When chloranil (C6Cl4O2) is calculated with HSE06+D3, the volume per atom is 17.7 Å³ per atom. In experiments on it, the volume is 16.71 Å³/atom (123 K, diffraction).
When Ge2H2Cl4 (P2_1/c) is calculated with rVV10, the volume per atom is 22.7 Å³ per atom.
When Zn2SbTi3O8 (R-3m) is calculated with optPBE-vdW, the volume per atom is 12.0 Å³ per atom.
We ran DFT (r2SCAN) on In8N3As4Bi (P3m1) and found that its volume per atom is 24.3 Å³ per atom.
We ran SOGGA11 on InAl3AsSb3 (Pmm2) and found that its volume per atom is 29.0 Å³ per atom.
When FeIr4 (C2/m) is calculated with DFT (PBEsol), the volume per atom is 13.5 Å³ per atom.
When CsHgAs3O6 (R3) is calculated with DFT (PBEsol), the volume per atom is 20.0 Å³ per atom.
We ran HSE06+D3 on C5H9Cl4Hg2NO2 (P1) and found that its volume per atom is 13.8 Å³ per atom. As measured, it has a volume of 13.73 Å³/atom (293 K, diffraction).
We ran hybrid DFT (HSE06) on CoPtNi2Si4 (I4mm) (-2.4% biaxial strain in the (001) plane) and found that its volume per atom is 11.6 Å³ per atom.
When HfLi4Zn (F-43m) is calculated with DFT (PBEsol), the volume per atom is 15.5 Å³ per atom.
When CoAlSn (Pnma) is calculated with DFT (r2SCAN), the volume per atom is 16.4 Å³ per atom.
When Al4SiO8 (C2/m) (-3.6% biaxial strain in the (001) plane) is calculated with rigid-ion Morse (force field), the volume per atom is 8.8 Å³ per atom.
When ordered Hg0.5Zn0.5Te (Pm) is calculated with DFT (PBEsol), the volume per atom is 31.1 Å³ per atom.
When RbScTe2 (R-3m) is calculated with DFT (r2SCAN), the volume per atom is 34.4 Å³ per atom.
We ran DFT (r2SCAN) on β-molybdenum disilicide (-0.8% biaxial strain in the (10-10) plane) and found that its volume per atom is 13.2 Å³ per atom. Experimentally, unstrained MoSi2 (I4/mmm) has a volume of 13.42 Å³/atom (diffraction).
When Mn2Fe2Ge2N (C2/m) is calculated with MACE-MPA-0 (machine-learned potential), the volume per atom is 11.5 Å³ per atom.